Simulation summary

formula	space group	functional	calculated minimum direct band gap with spin-orbit coupling [eV]	expt.
antiperovskite BiNSr3	-	r2SCAN+rVV10	0.33	optical gap 0.89 eV (at an unstated temperature, by diffuse reflectance, on a powder)
Mg3PoSe2	Cc, #9	r2SCAN+rVV10	1.87	-